formula; space group; case; method; result; observed
spinel ZnGa2O4; Fd-3m; at 3 GPa; r²SCAN; "isotropic average of the lattice thermal conductivity tensor at 300 K 29.12 W/m-K; direction-averaged lattice contribution to the thermal conductivity at 300 K with every element isotopically pure 29.67 W/m-K"; ZnGa2O4 (Fd-3m) at ambient pressure: thermal conductivity = 19.46 W/(m K) (polycrystal, 295 K)
Ca4PAsBr2; P2/m, no. 10; -; GGA-PBEsol; "softest optical mode frequency at q = 0 (negative if unstable) 64.23 1/cm; relative permittivity εr (electronic contribution, averaged over directions) 6.074; isotropically averaged refractive index n(λ → ∞) 2.465"; -